Computed values

When cubic Sc2RuIr [No. 225] is calculated with r²SCAN, the average volume per atom is 16.4 Å3/atom.

We ran LDA on the (010) face of orthorhombic Sc2In2GaN5 [No. 71] (9.1 Å film) and found that its ionization potential (IP) is 4.55 eV.

When NbRu3 [P63/mmc] is calculated with r²SCAN, the average volume per atom is 14.5 Å3/atom.

When a neutral Sn vacancy in Ag2SnBiTe4 [P2/m] (32-atom cell, from the pure elements) is calculated with SG4 (remark: doubtful: it includes the strain energy of another functional's geometry), the formation enthalpy is 1.61 eV.

We ran GGA-PBEsol on the (11-20) face of hexagonal ZnWN2 [No. 194] (5.8 Å film) and found that its electron affinity is 3.90 eV.

When tetragonal Al2S2Se [No. 109] is calculated with PET-OMat-S (machine-learned potential), the compression modulus is 28 GPa.

We ran optB88-vdW on monoclinic Rh3Co2Al5 [No. 10] and found that its density of states within about 0.4 eV of the Fermi energy is 0.397 states/eV per atom.

We ran rev-vdW-DF2 on hexagonal Mg4IrPtAl2 [No. 187] and found that its density of states within about 0.2 eV of the Fermi energy is 0.414 states/eV per atom.

We ran HSE on In replacing Al (In(Al)) (6-fold site) in mullite-type Bi2Al4O9 (1 in 8) and found that its theoretical largest Eg near the Fermi energy is 4.325 eV and its theoretical energy of the lowest unoccupied state relative to the highest occupied state is 4.325 eV.

When a neutral Ir monovacancy (V(Ir)) in cubic ZrIr2Zn [No. 225] (32-atom cell) is calculated with LDA, the density of states within about 0.4 eV of the Fermi energy is 0.291 states/eV per atom.

When the (100) surface of Cd3Zn2S3Se2 [Imm2] (8.1 Å film) is calculated with GGA-PBEsol, the surface energy σ is 0.39 J m⁻².

We ran HSE on Al substituting for Mo in a sheet of MoTe2 (25% Al) (remark: doubtful) and found that its WF is 4.95 eV.

When rhombohedral ScIn3Si4O14 [No. 166] is calculated with SevenNet-0 (machine-learned potential), the G_VRH is 95.27 GPa, the modulus of elasticity (Hill average) is 251.6 GPa, the maximum zone-centre phonon frequency ω_max of the modelled cell is 829.3 cm^-1, the Poisson's ratio (Voigt–Reuss–Hill average) is 0.320, the vL (polycrystal) is 8.027 km s⁻¹ and the aggregate shear-wave velocity VS is 4.127 km s⁻¹.

When the (100) surface of HgZn4Te5 [I-4m2] (6.5 Å film) is calculated with PET-MAD-S 1.6+D3(BJ) (machine-learned potential), the surface energy σ is 0.46 J m⁻².

We ran r²SCAN on monoclinic In2F3 [No. 12] and found that its average volume per atom is 18.0 Å3/atom.

When Ca replacing vanadium (Ca(V)) in B2 VRu [No. 221] (25% Ca) is calculated with MS2, the density of states within about 0.4 eV of the Fermi energy is 0.899 states/eV per atom.

When trigonal Ta4WC2N3 [No. 156] is calculated with HSE03, the density of states within about 0.4 eV of the Fermi energy is 0.241 states/eV per atom.

When orthorhombic VCr5 [No. 65] is calculated with vdW-DF3-opt1, the density of states within about 0.2 eV of the Fermi energy is 0.568 states/eV per atom.

We ran vdW-DF on the (100) face of monoclinic Co3Ni2O8 [No. 12] (13.3 Å film) and found that its magnetization M is 0.30 μ_B/atom.

We ran MS1 on a neutral As monovacancy (V(As)) (9-fold site) in hexagonal ScRh6As4 [No. 187] (33-atom cell, from the pure elements) (remark: doubtful: it includes the strain energy of another functional's geometry) and found that its formation enthalpy is 2.77 eV.

We ran PBEsol+D3(BJ) on a (110)-cut slab of CaSnO3 (about 12 Å thick (on the ordered crystal's own axes)) and found that its ionization potential (IP) is 5.42 eV.

When the (010) surface of CsI2Br [Pnma] (13.1 Å film) is calculated with HISS+SOC, the electron affinity is 3.43 eV.

We ran WC on Cu replacing Mg (Cu(Mg)) in chalcopyrite MgGeP2 (1 in 10) (remark: doubtful: it includes the strain energy of another functional's geometry) and found that its substitution energy E_sub is 1.66 eV.

When the (100) surface of MgSnN2 [Pna21] (11.8 Å film) is calculated with r²SCAN, the ionization potential (IP) is 4.83 eV.

We ran r²SCAN on a neutral La-on-Rh antisite defect (La(Rh)) in tetragonal LaRhAl5 [No. 123] (28-atom cell) (remark: doubtful: a label or description may not fit the structure that was computed) and found that its density of states within about 0.4 eV of the Fermi energy is 0.425 states/eV per atom.

We ran r²SCAN on Pr substituting for La in orthorhombic LaGaO3 [Pnma] (1 in 8) (remark: doubtful: it includes the strain energy of another functional's geometry) and found that its substitution energy E_sub is -0.03 eV.

We ran GGA-PBEsol on tetragonal NiCr2S4 [No. 141] (remark: doubtful) and found that its density of states within about 0.4 eV of the Fermi energy is 0.524 states/eV per atom, its spin polarisation near the Fermi level is 59.84 % and its maximum local spin moment is 2.377 Bohr magnetons. In experiments on NiCr2S4 (C2/m), the ordered moment is 1.57 μB (for Cr, 1.8 K, powder neutron diffraction).

We ran HSE on monoclinic Ag3Rh3Co6Al4 [No. 8] and found that its magnetization M is 0.72 μ_B/atom.

We ran r²SCAN on the (110) face of tetragonal FePtCu2 [No. 99] (9.5 Å film) (remark: doubtful: it includes the strain energy of another functional's geometry) and found that its surface energy σ is 1.91 J m⁻².

When Ga replacing Zn (Ga(Zn)) in tetragonal Sr4Zn [No. 139] (1 in 5) is calculated with r2SCAN+SOC, the density of states within about 0.4 eV of the Fermi energy is 1.020 states/eV per atom.

When Cl substituting for S (site 1 of 2) in Cu2CdGeS3Te [Cm] (1 in 12) is calculated with LDA (remark: doubtful: it includes the strain energy of another functional's geometry), the substitution energy E_sub is 0.16 eV.

When a neutral B interstitial in TiRuO3 [R-3] (40-atom cell, from the pure elements) is calculated with SevenNet-0 (machine-learned potential), the formation enthalpy is 0.03 eV.